At the DFT-r2SCAN level, Li4CrFe3O8 (P2/m, #10) (-2.4% (001) biaxial strain) shows a longest distance from Li to its first shell of neighbours of 2.122 Å and a strain normal to the (001) plane of 1.219 %. Measurements on CsPbBr3 (Pnma) find a hole mass of 0.26 m_e (angle-resolved photoelectron spectroscopy). According to DFT-PBEsol, cubic cesium lead bromide has a hole mass (harmonic mean over directions) of 0.131 m_e. At the vdW-DF3-opt1 level, BiSbP2Te6 (Cm) (-4.5% biaxial strain in the (100) plane, other dimensions held) shows a density of states within about 0.2 eV of the Fermi level of 0.124 states/eV per atom, an energy relative to the unstrained cell of 40.85 meV/atom and a mean in-plane stress, positive in tension of -5.286 GPa. At the GW (G0W0 from r2SCAN) level, TiN2O6F2 (P-3m1, #164) shows a calculated band gap of 3.11 eV. At the SCAN level, TiAlO3 (Pnma) (+4.5% biaxial strain in the (001) plane) shows a reflectance at 589 nm of 10.05 %, a refractive index at 589 nm of 1.926, an extinction coefficient at 589 nm of 0.050, a refractive index at 193 nm of 2.234 and an extinction coefficient at 193 nm of 1.307. According to rVV10, C20H16Cl4Cu4P4 (P-1) (remark: without LO-TO splitting) has a highest zone-center phonon of 3099 cm⁻¹. According to DFT-HSE06, ordered PbS0.25Se0.5Te0.25 (R-3m, #166) (ordered R3m structure with 40% unlike-atom pairs) has a volume of 29.9 Å³ per atom. According to DFT-r2SCAN, ordered Ga0.6Al0.4P0.8As0.2 (R3m, #160) (constrained to the In3Al2P4As lattice) has a mean distance to the nearest neighbour of 2.489 Å and a mean distance from the Ga site to its 4 nearest neighbours of 2.508 Å. Experiment gives CoBiO3 (tetragonal, P4mm) an ordered moment of 2.93 μB (for Co, 300 K). According to SCAN, CoBiO3 (Pm-3m) has a largest spin moment on one atom of 0.000 μB. According to DFT-HSE06, Sr3PbHf2O9 (P-3m1, #164) has a calculated band gap of 4.76 eV. According to WC, TiSiO4 (titanium orthosilicate) (Cmmm, #65) has an electron effective mass of 0.82 electron masses. According to DFT-r2SCAN, MgPb3S4 (C2/m) (+2% biaxial strain in the (001) plane, other dimensions held) has an electron effective mass of 0.28 electron masses. According to DFT-PBEsol, MgRuGa (Amm2, #38) has a lowest optical phonon at the zone centre (negative if imaginary) of 82.55 cm⁻¹. According to DFT-PBEsol, TaRh2Al (P4/mmm) has a density of states within about 0.2 eV of the Fermi level of 0.499 states/eV per atom, a mean Fermi velocity of 5.968 10⁵ m/s, a shear modulus (Hill average) of 117.4 GPa, a Young's modulus (Hill average) of 302.5 GPa, an elastic constant C11 of 411.9 GPa and an elastic constant C12 of 129.2 GPa. According to rev-vdW-DF2, 2H-tungsten disulfide (P63/mmc, #194) has an elastic constant C33 of 52.15 GPa, an elastic constant C44 of 17.42 GPa and a Poisson's ratio (Hill average) of 0.206. According to SevenNet-0 (machine-learned potential), Ba3Nb2ZrO9 (P-3m1, #164) (remark: without LO-TO splitting) has a highest zone-center phonon of 617 cm⁻¹. According to PET-MAD-S 1.6 (machine-learned potential), Au8In3Sn (R3m, #160) (remark: without LO-TO splitting) has a highest zone-center phonon of 198 cm⁻¹. At the DFT-PBEsol level, Re4Fe2CoNi3 (P4mm) shows a density of 14.89 g/cm³, a mean distance to the nearest neighbour of 2.493 Å, a lattice constant a of 3.047 Å, a lattice constant c of 13.11 Å and a mean distance from the Co site to its 14 nearest neighbours of 2.642 Å. At the DFT-PBEsol level, TiMo2Ru3 (P-6m2) shows a calculated band gap of 0.00 eV. In experiments on unstrained LaCuO3 (R-3c), the volume is 11.54 Å³/atom (diffraction). According to BEEF-vdW, LaCuO3 (R-3c) (+2% uniaxial strain along [11-20]) has a volume of 12.1 Å³ per atom. At the DFT (LDA) level, Ni3InSn3 (Cm, #8) (constrained to the Ni3PdSn3 lattice) shows a density of states within about 0.2 eV of the Fermi level of 0.422 states/eV per atom. At the PET-OMat-S (machine-learned potential) level, Sc3Cu2Hg (P4/mmm, #123) shows a formation energy of -0.32 eV per atom. At the DFT (LDA) level, Ru (ruthenium) (Fm-3m, #225) (+0.5% (111) biaxial strain) shows a density of states within about 0.2 eV of the Fermi level of 1.036 states/eV per atom, a mean Fermi velocity of 7.043 10⁵ m/s, an energy relative to the unstrained cell of 1.478 meV/atom and a mean in-plane stress, positive in tension of 3.830 GPa. At the r2SCAN+D3(BJ) level, C16H10CdN4O2 (P-1, #2) (remark: doubtful) shows an electron effective mass of 5.63 electron masses. At the EAM (force field) level, CoPt3 (P4/nmm) shows a shear modulus (Hill average) of 63.17 GPa, a Young's modulus (Hill average) of 174.4 GPa, an elastic constant C11 of 361.2 GPa, an elastic constant C12 of 203.1 GPa, an elastic constant C13 of 218.6 GPa and an elastic constant C33 of 246.8 GPa. According to DFT-PBEsol, TaWN2 (P-6m2, #187) (-1.2% (0001) biaxial strain) has a strain normal to the (0001) plane of 0.681 %. At the MACE-MPA-0 (machine-learned potential) level, Pd4NiCuSn2 (Pmmm) shows a bulk modulus of 134 GPa. According to MACE-MPA-0 (machine-learned potential), CaScCu2Ge2 (P-3m1, #164) (remark: without LO-TO splitting) has a highest zone-center phonon of 220 cm⁻¹. According to r2SCAN+D3(BJ), ScBiH2ClI3 (P3m1, #156) has a volume of 24.2 Å³ per atom. According to DFT-PBEsol, a 2D sheet of TaWS2Se2 has a mean distance to the nearest neighbour of 2.457 Å, a height between the outermost atoms of 3.239 Å, a lattice constant a of 3.294 Å, a lattice constant b of 5.719 Å and a mean distance from the W site to its 6 nearest neighbours of 2.476 Å. At the DFT (LDA) level, Ti3Nb (Pmmn, #59) shows a density of states within about 0.2 eV of the Fermi level of 1.349 states/eV per atom. At the TASK level, BeMg3SeTe3 (Amm2, #38) shows an electron effective mass of 0.37 electron masses.